DFT results

Crystal & Space group & Case & measured & Functional & Remark & Result \\
\hline
Rb2KCu3As2 & R-3m & - & - & MACE-MPA-0 (machine-learned potential) & - & bulk modulus 20 GPa \\
Ta$_{2}$Te$_{3}$ & C2/m & (001) in-plane biaxial strain of -0.5% & - & rev-vdW-DF2 & - & density of states within about 0.2 eV of the Fermi level 0.476 states/eV per atom; energy relative to the unstrained cell 0.423 meV/atom; mean in-plane stress, positive in tension -0.465 GPa \\
Nb$_{5}$WC$_{3}$N$_{3}$ & P3m1 & - & - & PBEsol & - & formation energy -0.77 eV per atom \\
La4PTe2Se & P2/m & - & - & BEEF-vdW & - & calculated band gap 0.00 eV \\
TiBrI$_{2}$ & Ama2 & +1% uniaxial strain parallel to [010] & - & r²SCAN+D3(BJ) & - & longest distance from I to its first shell of neighbours 2.792 Å; mean transverse strain -0.126 % \\
Nb$_{2}$ZrTaW$_{4}$Si$_{4}$ & Amm2 & - & - & HSE06 & - & bulk modulus 241 GPa \\
ordered PbWS$_{1.5}$Se$_{2.5}$ & P3m1 & - & - & rev-vdW-DF2 & - & density of states within about 0.4 eV of the Fermi level 0.696 states/eV per atom \\
Al$_{3}$SbO$_{7}$ & R3m & - & - & HSE06 & - & mean electron effective mass 0.51 electron masses \\
ordered Cd$_{2}$Mg$_{0.5}$Hg$_{0.5}$BeTe$_{4}$ & Imm2 & shear strain of +1.2% between the [001] and [010] directions & - & HSE06 & - & mean distance to the nearest neighbour 2.636 Å; shortest distance from Te to its first shell of neighbours 2.480 Å; longest distance from Te to its first shell of neighbours 2.868 Å \\
BaAg$_{2}$Ga$_{3}$ & P6/mmm & - & - & PBEsol & without LO-TO splitting & highest zone-center phonon frequency 185 cm⁻¹ \\
Co4Al2Si3Ge & Cm & at 5 GPa & - & PBEsol & - & volume 12.0 Å³ per atom \\
Ag$_{2}$FeGeSe$_{4}$ & Pmn2$_{1}$ & - & - & PBEsol & not the ground state & largest spin moment on one atom 3.106 μB \\
ordered In$_{0.6}$Ga$_{0.4}$As & P4/mmm & - & - & PBEsol & doubtful & density of states within about 0.2 eV of the Fermi level 0.387 states/eV per atom \\
GaAlO3 & Cmc21 & - & GaAlO3 (alloy, R-3c): band gap = 6.45 eV (film, XPS energy-loss onset) & HSE12 & - & calculated band gap 5.49 eV \\
delafossite CuAlO2 & R-3m & -1% uniaxial strain along [0001] & - & HSE06 & - & calculated smallest direct gap 4.024 eV; energy relative to the unstrained cell 1.954 meV/atom; uniaxial stress, positive in tension -5.631 GPa \\
Ag$_{3}$In$_{2}$Sn$_{2}$ & I4mm & - & - & PBEsol & - & lattice constant a 3.362 Å; lattice constant c 26.59 Å; density 8.739 g/cm³; mean distance to the nearest neighbour 2.969 Å; shortest distance from Ag to its first shell of neighbours 2.818 Å; longest distance from Ag to its first shell of neighbours 3.651 Å \\